DFT results

Formula & Symmetry & Case & observed & Functional & Remark & Result \\
\hline
BaO & Pm-3m & on the lattice of SrO & unstrained BaO (NaCl structure, Fm-3m): band gap = 3.98 eV (2 K, direct, at X) & HSE06 & - & computed band gap 3.0 eV \\
I4 K1 La1 & P4/mmm & - & - & PET-MAD-S 1.6 (machine-learned potential) & - & C$_{44}$ 4.41 GPa; Poisson's ratio (Voigt–Reuss–Hill average) 0.308; aggregate compressional wave velocity V$_{P}$ 2.636 km s⁻¹; transverse acoustic velocity v$_{T}$ in polycrystalline form 1.389 km s⁻¹; elastic Debye temperature θ$_{D}$ 131.8 K \\
Pt1 Se2 Te2 V1 & - & 2D sheet, at the lattice parameters of TaPtSe$_{2}$Te$_{2}$ & - & PBEsol & - & average nearest-neighbor distance 2.521 Å; separation of the outermost nuclei along the surface normal 3.508 Å; average nearest-neighbor distance at the 8-coordinate V site 2.714 Å \\
C3 Ge4 Si6 Sn1 & Cm & -0.75% uniaxial strain parallel to [100] & - & PBEsol & - & computed band gap 0.0 eV \\
plutonium monoantimonide & P6$_{3}$/mmc & - & PuSb (Fm-3m): formation enthalpy = -150 kJ/mol (298 K) & LDA & - & ΔE$_{f}$ -0.4 eV per atom \\
Al1 Co3 Nb2 & P4/mmm & - & - & TM & - & atomic volume 13 Å3/atom \\
wolframite-type NiMoO4 & P2/c & spins up-up-down & NiMoO4 (P2/c): band gap = 1.7 eV (polycrystal, 295 K, optical reflectance edge) & PBEsol & - & computed band gap 0.4 eV \\
As2 Ca3 Hg3 Sb1 & P-62m & - & - & r²SCAN & doubtful & near-Fermi-level density of states (DOS, window half-width ≈ 0.2 eV) 0.259 states/eV per atom \\
Co1 Hg1 S2 & P6$_{3}$/mmc & at the lattice parameters of AuCoS$_{2}$ & - & MS2 & - & near-Fermi-level density of states (DOS, window half-width ≈ 0.2 eV) 0.470 states/eV per atom \\
Ta1 W2 & P6$_{3}$/mmc & - & - & LDA & - & near-Fermi-level density of states (DOS, window half-width ≈ 0.4 eV) 0.819 states/eV per atom \\
Cr1 Ga2 Mg1 Rh4 & P4/mmm & - & - & r²SCAN & - & near-Fermi-level density of states (DOS, window half-width ≈ 0.4 eV) 0.388 states/eV per atom; G$_{VRH}$ 97.46 GPa; Hill Young's modulus E$_{H}$ 249.8 GPa; maximum site-projected spin moment 2.797 Bohr magnetons; Poisson's ratio (Voigt–Reuss–Hill average) 0.282; aggregate compressional wave velocity V$_{P}$ 5.806 km s⁻¹ \\
O2 Pd1 Rb2 & Immm & - & - & MACE-MPA-0 (machine-learned potential) & without LO-TO splitting & highest phonon wavenumber at q = 0 (without LO–TO splitting) 408 cm^-1 \\
Ag1 O2 Y1 & P6$_{3}$/mmc & - & - & HSEsol & - & computed minimum direct band gap 4.275 eV \\
VPtSe4 & C2/m & - & - & r²SCAN+rVV10 & - & near-Fermi-level density of states (DOS, window half-width ≈ 0.2 eV) 0.420 states/eV per atom; near-E$_{F}$ spin polarization 59.33 %; maximum site-projected spin moment 1.535 Bohr magnetons \\
Al6 Cu1 Sb2 & P-62m & - & - & PET-OMat-S (machine-learned potential) & - & ΔE$_{f}$ 0.1 eV per atom \\
Cd1 F6 Hf1 & P4/mmm & -2.25% isotropic strain within the (001) plane & - & PBEsol & doubtful: the smearing may have much effect on the result & optical reflectance for 589 nm light 2.253 %; refractive index at a wavelength of 589 nm 1.353; absorption index k at 589 nm 0.009 \\
C$_{10}$H$_{10}$Au$_{2}$Cl$_{2}$N$_{2}$O$_{2}$ & P-1 & - & - & r²SCAN+rVV10 & - & computed minimum direct band gap 2.198 eV \\
O1 Sc3 Ti1 & Pm-3m & at the lattice parameters of Sc$_{3}$SnO & - & r²SCAN & - & computed band gap 0.0 eV \\
Cr1 O6 Zn3 & R3 & - & - & PBEsol+DMFT & - & largest long-lived d-shell local moment in the paramagnetic state 0.000 Bohr magnetons; maximum equal-time d-shell moment 1.720 Bohr magnetons \\
Cd3 Hg1 Te8 Zn4 & R3m & +1.2% [0001]/[1-100] shear strain & - & r²SCAN & - & computed minimum direct band gap 0.931 eV \\
BeCdSnO4 & I-4 & - & - & r²SCAN+D3(BJ) & - & atomic volume 13 Å3/atom \\
TiCoPtAl & F-43m & +2.4% uniaxial strain along [001] & - & OFR2 & - & magnetic moment per atom 0.5 μB/atom \\
Pt1 S3 Se3 Sn2 & P3m1 & at p = 4.5 GPa & - & rev-vdW-DF2 & - & atomic volume 21 Å3/atom \\
chalcopyrite copper indium sulfide & - & - & a = 5.528, c = 11.08 Å (chalcopyrite, 298 K), density = 4.75 g/cm³ (chalcopyrite) & r²SCAN & - & a 5.521 Å; c-axis lattice parameter 11.13 Å; ρ 4.748 g/cm^3; average nearest-neighbor distance 2.356 Å \\